At the HSE06 level, Sc3In2Ga2N7 (R3m, rhombohedral) shows a formation enthalpy of -0.8 eV/atom.
According to PBEsol, SrAuSn2 (Cmcm, orthorhombic) has a formation enthalpy of -0.6 eV/atom.
According to PBEsol, BeHg3S4 (P-43m, cubic) has a formation enthalpy of -0.4 eV/atom.
When SrTiO3 (perovskite, Pm-3m) is measured, the formation enthalpy is -1653 kJ/mol (galvanic cell measurements). According to r2SCAN, tetragonal SrTiO3 has a formation enthalpy of -3.5 eV/atom.
At the r2SCAN level, TaNb6C2N5 (P-6m2) shows a formation enthalpy of -1.1 eV/atom.
At the r2SCAN+D3(BJ) level, CsKAgSb (Ama2, orthorhombic) shows a formation enthalpy of -0.5 eV/atom.
According to MACE-MPA-0 (machine-learned potential), HfNbCrN3 (C2/m) (remark: not the ground state) has a formation enthalpy of -1.1 eV/atom.
According to MACE-MPA-0+D3(BJ) (machine-learned potential), CuAlSeTe (Cc, monoclinic) has a formation enthalpy of -0.4 eV/atom.
At the r2SCAN level, CaTi2In4 (I4/mmm, tetragonal) shows a formation enthalpy of -0.3 eV/atom.
At the r2SCAN level, Sc3GeS2 (P-3m1) shows a formation enthalpy of -1.7 eV/atom.
According to HSE06, CaNiPd3Ga6 (P-6m2, hexagonal) has a formation enthalpy of -0.7 eV/atom.
According to PET-OMat-S (machine-learned potential), CrRu3Pt2 (Pm, monoclinic) has a formation enthalpy of 0.0 eV/atom.